Calculated properties

hexagonal Mg6YAg4 intermetallic (space group P-6m2), neutral vacancy on the silver sublattice (9-fold site), supercell of 33 atoms
functional: LDA
remark: doubtful: the cell isn't fully relaxed
electronic density of states near the Fermi level (within about 0.4 eV): 0.412 states/eV per atom

Zr2NiCu (space group P21/m), (100) surface, 9.9 Å film
functional: r2SCAN
specific surface energy: 2.05 J/m²

GaScInN3 (space group Cc)
functional: rSCAN
remark: doubtful: it includes the strain energy of another functional's geometry
formation energy: -0.81 eV atom⁻¹

orthorhombic cesium silver selenide (CsAgSe4) (space group P212121), (1 0 0) surface, 8.6-Å-thick slab
functional: HSE06
theoretical minimum direct band gap: 0.929 eV
experimental value: bulk CsAgSe4 (P212121): band gap = 1.63 eV (optical diffuse reflectance)

HfMn2P2 (space group I4/mmm), (100) surface, 7.6 Å film
functional: TM
remark: doubtful
WF: 4.43 eV

ZnIn2SeS3 (space group Cm)
functional: PET-OMat-S (machine-learned potential)
volume: 25.6 Å³/atom

hexagonal niobium gallium boride (Nb2GaB) (space group P63/mmc)
functional: revTPSS
theoretical electronic band gap: 0.00 eV

hexagonal MgNi3 intermetallic (space group P63/mmc), (0001) surface, 8.2-Å-thick slab
functional: CHGNet 0.3.0 (machine-learned potential)
specific surface energy: 1.26 J/m²